Simulation summary

Q: What does HSE06 give for hexagonal WH (tungsten monohydride) (P63/mmc, hexagonal) ((0001)-plane biaxial strain: -1.5%)?
A: The average volume per atom is 8.5 Å³/atom.

Task: estimate the r²SCAN result for tetragonal NbMoN (P4/nmm, tetragonal) ((001)-plane biaxial strain: -1%).
Answer: strain perpendicular to the (001) plane 0.660 %

Q: What does r2SCAN+D4 give for trigonal Cs6OS2 (P-3m1, trigonal)?
A: The enthalpy of formation is -1.20 eV/atom.

Task: estimate the LDA result for cubic Ta3Sn (Pm-3n, cubic).
Answer: average DOS within approximately ±0.2 eV of the Fermi level 1.240 states/eV per atom

Q: What does r²SCAN give for orthorhombic Li3VSe2Te2 (Cmm2, orthorhombic)?
A: The electron effective mass is 1.91 m₀.

Q: What does PBEsol give for cubic LuN (lutetium(III) nitride) (F-43m, cubic) (remark: without LO-TO splitting)?
A: The top zone-centre optical mode is 478 cm⁻¹.
In the lab, LuN (Fm-3m) shows a highest zone-centre phonon of 273 cm⁻¹ (film, far-infrared FTIR).

Q: What does r²SCAN give for ScNiC2 (P4/nmm)?
A: The calculated density is 5.217 g/cm³, the avg. NN distance rNN is 1.751 Å, the a-axis lattice constant is 3.346 Å, the cell parameter along the c axis is 7.258 Å and the average distance from the Ni site to its 4 nearest neighbors is 2.055 Å.

Q: What does OFR2 give for TiPtSe4 (P-3m1) (remark: doubtful: it includes the strain energy of another functional's geometry)?
A: The enthalpy of formation is -0.82 eV/atom.

Q: What does PBEsol give for hexagonal CsC8 (caesium graphite) (P6/mmm, hexagonal)?
A: The average volume per atom is 14.0 Å³/atom.

Q: What does SevenNet-l3i5 (machine-learned potential) give for Ti5Mo (P-1) (remark: without LO-TO splitting)?
A: The top zone-centre optical mode is 205 cm⁻¹.

Task: estimate the PET-OMat-S (machine-learned potential) result for trigonal Al4AsP3 (P3m1, trigonal).
Answer: average volume per atom 21.5 Å³/atom

Q: What does SevenNet-l3i5 (machine-learned potential) give for TaNbRu4Pt2 (I4/mmm)?
A: The enthalpy of formation is -0.38 eV/atom.

Q: What does r²SCAN give for monoclinic Ba4SeS3I4 (C2, monoclinic)?
A: The harmonic average of the effective mass of holes over crystal directions is 1.471 m₀, the Γ-point frequency of the computational cell's topmost phonon branch is 484.6 cm⁻¹ and the alloy formation enthalpy from the C2/m parent compounds BaSI and BaSeI is 4.516 meV atom⁻¹.

Q: What does rVV10 give for rhombohedral MoI6 (R-3, rhombohedral) (pressurized to 8 GPa) (remark: without LO-TO splitting)?
A: The top zone-centre optical mode is 183 cm⁻¹.

Q: What does PBEsol give for ScGe2SbSe5 (Cm)?
A: The incompressibility is 47 GPa.

Q: What does PBEsol give for trigonal Ga4NP2Sb (P3m1, trigonal) (uniaxial strain ε = -2% along [1-100]) (remark: without LO-TO splitting)?
A: The top zone-centre optical mode is 590 cm⁻¹.